Simulation summary

Within AM05, cubic ordered PuAs0.75P0.25 [No. 221] (under biaxial strain of +1.5% in the (001) plane) is found to have a net moment of 2.49 μB per atom.
monoclinic F6 Fe1 Ga1 In1 [No. 5] (parallel spin configuration) was studied in WC, where its net moment equals 0.44 μB per atom.
rhombohedral Co1 Fe4 Si2 [No. 166] was studied in r²SCAN, where its net moment equals 1.26 μB per atom.
Within BEEF-vdW, tetragonal Fe2 O1 Sc1 [No. 141] (using the Fe2InO cell parameters) is found to have a net moment of 0.00 μB per atom.
Within PBEsol, trigonal Mn2 Ru3 Zn1 [No. 164] is found to have a net moment of 0.76 μB per atom.
Ni5Cu2Au2 [Immm] (+2% biaxial strain in the (001) plane) was studied in PBEsol, where its net moment equals 0.20 μB per atom.
Within HLE17, PdNi5 [P-62m] is found to have a net moment of 0.56 μB per atom.
tetragonal Fe2 Pt5 Zn1 [No. 139] (ferromagnetic order) was studied in r²SCAN, where its net moment equals 0.93 μB per atom.
tetragonal Co3 W1 [No. 123] was studied in MGGAC, where its net moment equals 1.12 μB per atom.
Within rSCAN, fct CoPt (+3.38% shear deformation between [100] and [001]) is found to have a net moment of 1.26 μB per atom. Experimentally, unstrained CoPt (P4/mmm) has a net moment of 1.2 μB/atom.
Within r²SCAN, tetragonal Ni8 Zr1 [No. 139] ((001)-layered antiferromagnetic order) is found to have a net moment of 0.00 μB per atom.
tetragonal As3 Co4 Eu1 [No. 123] was studied in PBEsol, where its net moment equals 0.87 μB per atom.
hexagonal Ir6 Mn1 Mo1 [No. 187] was studied in N12 (remark: not the ground state), where its net moment equals 0.29 μB per atom.
Within r²SCAN, orthorhombic B4 Cr1 V1 [No. 51] is found to have a net moment of 0.37 μB per atom.
T-phase BFO (-1.2% uniaxial deformation along [110]) was studied in HSE06, where its net moment equals 0.00 μB per atom. When BiFeO3 (perovskite) is measured, the saturation moment per atom is 0.01 μB (in a saturating field, 5 K, weak ferromagnetism of canted antiferromagnet, epitaxial film, SQUID magnetometry).
Within rVV10, monoclinic C8H20AsLiO4 [No. 15] (at p = 12 GPa) is found to have a net moment of 0.06 μB per atom.
ScIrCoGe [F-43m] (at 20 GPa) was studied in optB88-vdW, where its net moment equals 0.25 μB per atom.
tetragonal Cl5 Mn1 Na3 [No. 140] was studied in HISS, where its net moment equals 0.56 μB per atom.
Within HSE06, tetragonal Cu4 Mo1 Ti5 [No. 123] (using the Ti5MoRu4 cell parameters) is found to have a net moment of 0.41 μB per atom.
Within PBEsol, orthorhombic Mn1 W5 [No. 65] ((001)-layered antiferromagnetic order) is found to have a net moment of 0.00 μB per atom.
tetragonal Ge1 Ni9 Pt2 [No. 139] (I4/mmm site ordering, fraction of unlike pairs = 67%) was studied in BEEF-vdW, where its net moment equals 0.36 μB per atom.
tetragonal Co1 Pt3 [No. 139] was studied in HSE06, where its net moment equals 0.84 μB per atom. In the lab, Co0.25Pt0.75 (Pm-3m) shows a saturation moment per atom of 0.61 μB.
CuAl2-type iron distannide was studied in SCAN+rVV10, where its net moment equals 0.64 μB per atom.
Within PBEsol, tetragonal Cr1 Ra1 S2 [No. 129] (under biaxial strain of +1.5% in the (001) plane) is found to have a net moment of 1.00 μB per atom.
Within AM05, Ti2Ag3 [I4/mmm] is found to have a net moment of 0.25 μB per atom.
orthorhombic C1 Cr2 N2 Nb2 [No. 44] was studied in WC, where its net moment equals 0.52 μB per atom.
Within PBEsol, orthorhombic Ni5 Zn1 [No. 65] (+3% [100] uniaxial strain, lateral dimensions fixed) is found to have a net moment of 0.34 μB per atom.
tetragonal Ni4 Pt1 [No. 139] (ferromagnetic order) was studied in v2-sregTM, where its net moment equals 0.58 μB per atom.
Co4PtNi3 [C2/m] (-2.25% biaxial strain in the (100) plane) was studied in r²SCAN, where its net moment equals 1.22 μB per atom.
Within r²SCAN, tetragonal As2 Ba1 Ni1 V1 [No. 119] (parallel spin configuration) is found to have a net moment of 0.24 μB per atom.
Within r²SCAN, tetragonal Ir3 Ru13 [No. 123] is found to have a net moment of 0.83 μB per atom.
Within LDA, tetragonal Co2 Cu1 Ni1 [No. 119] is found to have a net moment of 0.91 μB per atom.